Calculated properties

r2SCAN predicts that wurtzite SiGe (P63mc) has a polycrystalline shear modulus in the Voigt-Reuss-Hill approximation of 62.31 GPa, a modulus of elasticity (Hill average) of 150.1 GPa, an E − E(P-6m2) of 3.97 meV/atom, a Poisson's ratio (Voigt–Reuss–Hill average) of 0.205 and a Vickers hardness (empirical model) of 9.408 GPa.
PBEsol gives tetragonal B2CuNaTe4 (I422) (at p = 2 GPa) a density of electronic states g(E) within roughly 0.2 eV on either side of the Fermi level of 0.132 states/eV per atom.
SevenNet-0 (machine-learned potential) predicts that monoclinic lithium silver copper selenide LiAgCuSe2 (C2/m) has a compression modulus of 45 GPa.
In the lab, LiGaSe2 (Pna21) shows a band gap of 3.66 eV (at 80 K, from the optical absorption edge, on a single crystal). HSE06 gives LiGaSe2 (R3m) (Pm order with 50% unlike pairs) a computed band gap of 0.92 eV.
r2SCAN gives Na2CrFeF6 (C2/m) a magnetic moment per atom of 0.77 μ_B/atom.
As measured, GeO2 (P42/mnm) has a volume of 9.22 Å³/atom (diffraction). PBE predicts that rutile GeO2 has a V/N of 9.8 Å³/atom.
As measured, FeB (Pnma) has a = 5.501, b = 2.948, c = 4.06 Å (powder X-ray diffraction, on the paper's own axes) and a density of 6.75 g/cm³. PBEsol gives beta-FeB (Pnma) (spins ferromagnetic) a unit cell dimension a of 5.354 Å, a length of lattice vector b of 2.940 Å, a lattice parameter c of 3.969 Å, a volumetric mass density of 7.086 g/cm³ and a ⟨d_NN⟩ of 1.958 Å.
rev-vdW-DF2 gives a two-dimensional (2D) nanosheet of MoNbS3Se (uniaxial strain of -0.75% parallel to the shortest primitive vector) a density of electronic states g(E) within roughly 0.2 eV on either side of the Fermi level of 0.486 states/eV per atom.
SevenNet-0 (machine-learned potential) gives orthorhombic intermetallic Nb2VW3 (Cmmm) a lowest optical-branch frequency at the BZ center (negative for an imaginary mode) of 40.79 cm⁻¹.
Measurements on In0.5Ga0.5N (alloy, wurtzite, P63mc) find a band gap of 1.75 eV (film, 295 K, optical absorption). PBE0 predicts that tetragonal indium gallium nitride InGaN2 (P-4m2) has a computed band gap of 1.90 eV.
MACE-MPA-0 (machine-learned potential) predicts that monoclinic titanium platinum silicide Ti3PtSi4 (Pm) (+1.6% isotropic strain within the (001) plane) has a V/N of 14.7 Å³/atom.
PBE gives trigonal intermetallic NbMo2 (P-3m1) (remark: without LO-TO splitting) a top zone-centre optical mode of 231 cm⁻¹.